## h-boron nitride (space group P6₃/mmc), +0.8% uniaxial strain along [11-20]
rev-vdW-DF2 results
remark: without LO-TO splitting
top optical phonon: 1335 cm-1
measured: unstrained BN (hexagonal, AA' stacking, P63/mmc): highest zone-centre phonon 1367 cm⁻¹ (infrared spectroscopy)

## antifluorite rubidium sulphide
PET-MAD-S 1.6 (machine-learned potential) results
remark: without LO-TO splitting
top optical phonon: 147 cm-1

## ordered Sn₀.₅Si₀.₅TeF (space group Pmn2₁)
DFT-LDA results
remark: doubtful; without LO-TO splitting
top optical phonon: 802 cm-1

## ordered PbZr₀.₅Ti₀.₅O₃ (space group Pmm2)
GGA-PBE results
remark: without LO-TO splitting
top optical phonon: 729 cm-1

## nickel monosilicide (space group Pmmn), +1.2% biaxial strain in the (100) plane
PET-MAD-S 1.6 (machine-learned potential) results
remark: without LO-TO splitting
top optical phonon: 406 cm-1
measured: NiSi (Pnma): highest zone-centre phonon 398 cm⁻¹ (film, Raman scattering at room temperature)

## titanium mononitride, at 9 GPa
GGA-PBEsol results
remark: without LO-TO splitting
top optical phonon: 569 cm-1

## Mo₂HfN₃ (space group C2/m)
PET-MAD-S 1.6 (machine-learned potential) results
remark: without LO-TO splitting
top optical phonon: 578 cm-1

## TiSnPb₂O₆ (space group P4mm)
GGA-PBE results
remark: without LO-TO splitting
top optical phonon: 807 cm-1

## InAlP2 (space group P-4m2), +2.4% uniaxial strain along [001]
GGA-PBEsol results
remark: without LO-TO splitting
top optical phonon: 407 cm-1

## Sn₂GeC (space group P3m1)
GGA-PBE results
remark: without LO-TO splitting
top optical phonon: 500 cm-1

## MoLi₅NAs₂ (space group P4/mmm)
MACE-MPA-0 (machine-learned potential) results
remark: without LO-TO splitting
top optical phonon: 622 cm-1

## wurtzite HgSe (space group P63mc)
Stillinger-Weber (force field) results
remark: without LO-TO splitting
top optical phonon: 216 cm-1
measured: HgSe (F-43m): highest zone-centre phonon 133 cm⁻¹ (90 K, Raman scattering)

## In₂Sc₃YN₆ (space group Pmm2)
PET-MAD-S 1.6+D3(BJ) (machine-learned potential) results
remark: without LO-TO splitting
top optical phonon: 651 cm-1

## ordered Cd₀.₅Zn₀.₅F₂ (space group Cmmm)
GGA-PBE results
remark: without LO-TO splitting
top optical phonon: 463 cm-1

## Ru₃OsSb₈ (space group C2/m)
PET-OMat-S (machine-learned potential) results
remark: without LO-TO splitting
top optical phonon: 231 cm-1

## ordered Hf₀.₅Zr₀.₅Se₂ (space group I4̄m2), at 3 GPa
GGA-PBEsol results
remark: without LO-TO splitting
top optical phonon: 223 cm-1

## In₂NP (space group Pmn2₁)
PET-OMat-S (machine-learned potential) results
remark: without LO-TO splitting
top optical phonon: 468 cm-1

## ordered In₀.₅Ga₀.₅P₀.₅As₀.₅ (space group P3m1), -2.4% biaxial strain in the (0001) plane
GGA-PBEsol results
remark: without LO-TO splitting
top optical phonon: 325 cm-1

## MoNi₆Si₆ (space group P6/mmm), +2.4% biaxial strain in the (0001) plane
r²SCAN results
remark: without LO-TO splitting
top optical phonon: 479 cm-1

## ordered Mg₀.₅Cd₀.₅S (space group R3̄m), -1.6% uniaxial strain along [11-20]
GGA-PBE results
remark: without LO-TO splitting
top optical phonon: 276 cm-1

## Pt4GePb (space group P-6m2)
PET-MAD-S 1.6 (machine-learned potential) results
remark: without LO-TO splitting
top optical phonon: 188 cm-1

## cadmium(II) iodide, free-standing 2D crystal, +2.25% biaxial strain in its plane
WC results
remark: without LO-TO splitting
top optical phonon: 148 cm-1

## alpha-beryllium chloride (space group Ibam)
DFT-LDA results
remark: without LO-TO splitting
top optical phonon: 700 cm-1

## antifluorite Mg2Ge (space group Fm-3m)
MS2 results
remark: without LO-TO splitting
top optical phonon: 255 cm-1